{"compound": "NaTmZrSe4", "space_group": "P2/c", "method": "hybrid DFT (HSE06)", "remark": "4f levels left out", "calculated bandgap energy [eV]": 1.8}
{"compound": "orthorhombic Cu2SiO3", "space_group": "P2221", "method": "DFT (r2SCAN)", "calculated bandgap energy [eV]": 2.1}
{"compound": "rhombohedral Rb2Y3BO4N2", "space_group": "R-3m", "method": "DD-r²SCANH with spin-orbit coupling", "calculated bandgap energy [eV]": 5.4}
{"compound": "rhombohedral Mg3WO6", "space_group": "R-3", "method": "hybrid DFT (HSE06)", "calculated bandgap energy [eV]": 4.8}
{"compound": "hexagonal Li2MoN2", "space_group": "P63/mmc", "method": "r²SCANh", "calculated bandgap energy [eV]": 1.1}
{"compound": "monoclinic LaLu(BO3)2", "space_group": "P21/m", "method": "hybrid DFT (HSE06)", "calculated bandgap energy [eV]": 6.0}
{"compound": "CaFe4(AsO4)2(SO4)4", "space_group": "P-1", "method": "hybrid DFT (HSE06)", "calculated bandgap energy [eV]": 3.8}
{"compound": "K3Zn2(OH)2F5", "space_group": "C2", "method": "DFT (r2SCAN)", "calculated bandgap energy [eV]": 4.4}
{"compound": "trigonal Hf4N5H2", "space_group": "P-3m1", "method": "DFT-PBEsol", "calculated bandgap energy [eV]": 0.0}
{"compound": "tetragonal Ca4SiTe2", "space_group": "I-42d", "method": "G0W0 with spin-orbit coupling", "calculated bandgap energy [eV]": 1.8}
{"compound": "orthorhombic PbB2O4", "space_group": "Pbcn", "method": "hybrid DFT (HSE06)", "calculated bandgap energy [eV]": 4.7}
{"compound": "GaTaO4", "space_group": "I41md", "experimental value": "GaTaO4 (P2/c): band gap = 4.61 eV (powder, diffuse reflectance)", "method": "hybrid DFT (HSE06)", "calculated bandgap energy [eV]": 4.0}
{"compound": "trigonal Al3BC3", "space_group": "P-3c1", "method": "hybrid DFT (HSE06)", "calculated bandgap energy [eV]": 2.6}
{"compound": "hexagonal PrHSe", "space_group": "P63/mmc", "method": "hybrid DFT (HSE06)", "remark": "4f levels left out", "calculated bandgap energy [eV]": 2.7}
{"compound": "monoclinic Ti9Si5Te2", "space_group": "P21/c", "method": "DFT-PBEsol", "calculated bandgap energy [eV]": 0.0}
{"compound": "hexagonal LiTaTe2", "space_group": "P63/mmc", "method": "hybrid DFT (HSE06)", "calculated bandgap energy [eV]": 0.9}